{"compound": "platinum(II) iodide", "space_group": "I41/a", "method": "HSE06+D3", "V/N [Å³ per atom]": 30.3}
{"compound": "iron(II) perrhenate", "space_group": "P-1", "method": "r2SCAN+U", "V/N [Å³ per atom]": 30.6}
{"compound": "Mo2HF7", "space_group": "I41md", "method": "r2SCAN+U", "V/N [Å³ per atom]": 16.8}
{"compound": "CuCo4S4", "space_group": "P-42m", "method": "r2SCAN meta-GGA", "V/N [Å³ per atom]": 16.1}
{"compound": "EuIr2Ga2", "space_group": "I4/mmm", "method": "r2SCAN meta-GGA", "V/N [Å³ per atom]": 18.5}
{"compound": "AlO(OH)", "space_group": "Pmn21", "method": "r2SCAN meta-GGA", "V/N [Å³ per atom]": 7.0, "observed": "volume 7.05 Å³/atom (diffraction)"}
{"compound": "Cr4O5(OH)3", "space_group": "Cm", "method": "r2SCAN+U", "V/N [Å³ per atom]": 8.2}
{"compound": "KSe", "space_group": "P-62m", "method": "DFT (PBE)", "V/N [Å³ per atom]": 35.8}
{"compound": "MnCr2Te2Se2", "space_group": "R3m", "method": "r2SCAN meta-GGA", "V/N [Å³ per atom]": 24.4}
{"compound": "LaYCrN4", "space_group": "Cmcm", "method": "r2SCAN meta-GGA", "V/N [Å³ per atom]": 14.6}
{"compound": "Ca2EuSbO6", "space_group": "R3", "method": "r2SCAN meta-GGA", "V/N [Å³ per atom]": 13.8}
{"compound": "SrB2C2", "space_group": "I4/mcm", "system": "nonmagnetic calculation", "method": "r2SCAN meta-GGA", "V/N [Å³ per atom]": 11.9}
{"compound": "scheelite-type potassium periodate", "method": "r2SCAN+rVV10", "V/N [Å³ per atom]": 16.6, "observed": "volume 17.49 Å³/atom (diffraction)"}
{"compound": "Ba2Mn2SnSb3", "space_group": "Immm", "method": "r2SCAN meta-GGA", "V/N [Å³ per atom]": 31.2}
{"compound": "RbTl2SbF6", "space_group": "Fm-3m", "method": "r2SCAN+rVV10", "V/N [Å³ per atom]": 21.3}
{"compound": "CuZn", "space_group": "Cmmm", "method": "r2SCAN meta-GGA", "V/N [Å³ per atom]": 12.4, "observed": "CuZn (Pm-3m): volume 12.77 Å³/atom (diffraction)"}